## WBa3B2O9 in P1
DFT-r2SCAN results
computed min. direct gap: 4.01 eV

## Cr2SrTl2O8 in R-3m
DFT-r2SCAN results
computed min. direct gap: 2.80 eV

## NbAgO3 in R3c
r2SCANh results
computed min. direct gap: 3.40 eV
volumetric mass density: 6.77 g/cm³
energy relative to the most stable decomposition products: 10 meV atom⁻¹
lab value: NbAgO3 (Pbcm): band gap 2.8 eV (polycrystal, UV-vis absorption); NbAgO3 (perovskite type): density 6.782 g/cm³ (X-ray cell volume)

## ScHfTi2N5 in Cm
DFT-r2SCAN results
computed min. direct gap: 1.34 eV

## Al2Tl3F9 in P-3m1
DFT-HSE06 results
computed min. direct gap: 4.89 eV

## monoclinic Fe2BiKO5
r2SCAN+U results
computed min. direct gap: 2.97 eV
lab value: Fe2BiKO5 (orthorhombic, brownmillerite family, Pna21): band gap 1.59 eV (direct)

## IrRu2Sb3S3 in Pc
DFT-PBE results
computed min. direct gap: 0.76 eV

## CdPb2F6 in I4/mmm
DFT-HSE06 results
computed min. direct gap: 5.00 eV

## RuSr2H6 in Fm-3m
DFT-HSE06 results
computed min. direct gap: 3.69 eV

## IrCu2Na2O6 in C2/m
DFT-r2SCAN results
computed min. direct gap: 0.68 eV

## Co5Ta4As5 in I-4
DFT-HSE06 results
computed min. direct gap: 1.95 eV

## kesterite Cu2ZnSnSe4 in I-4
DFT-HSE06 results
computed min. direct gap: 0.78 eV
lab value: band gap 1.05 eV (kesterite, 300 K, direct)